First-principles data

According to PW91, the (10-10) Ba1 Na1 P1 surface [P-62m] (13.6-Å-thick slab) has a CBM depth below vacuum of 0.88 eV.
According to PBE, the (1 0 0) beta-NaFeO2-type MgSiN2 surface (13.3-Å-thick slab) has a CBM depth below vacuum of 2.57 eV.
At the HSE06 level, a free-standing 2D crystal of As1 F1 Mo1 [R3m] (1 monolayer) (remark: doubtful) shows a CBM depth below vacuum of 4.30 eV.
According to PBEsol, the (11-20) As1 In2 N1 surface [P3m1] (7.7-Å-thick slab) has a CBM depth below vacuum of 4.56 eV.
At the PBE level, the (11-20) Al1 B1 N2 surface [R3m] (8.6-Å-thick slab) shows a CBM depth below vacuum of 2.58 eV.
At the LDA level, a sheet of SnHfO3 [R-3] (1 layer) shows a CBM depth below vacuum of 2.27 eV.
Experiment gives GeSe (Pnma) an electron affinity of 4.27 eV (ionisation energy less the band gap). According to HSE06@PBE, a free-standing 2D crystal of orthorhombic GeSe (1 monolayer) has a CBM depth below vacuum of 3.14 eV.
When InN (P63mc) is measured, the electron affinity is 5.8 eV (approximate). At the HSE06 level, the (10-10) surface of wurtzite InN [P63mc] (9.1 Å film) shows a CBM depth below vacuum of 4.53 eV.